Simulation summary

PET-MAD-S 1.6 (machine-learned potential) run on double perovskite Cs2AgAsCl6 in Fm-3m, cubic, +1.2% uniaxial strain parallel to [001] finished: atomic volume = 28.6 A^3/atom
r²SCAN run on Ba2YNbO6 in Fm-3m (remark: without LO-TO splitting) finished: ω_max(Γ) = 808 1/cm [measured: highest zone-centre phonon = 806 cm⁻¹ (powder, Raman)]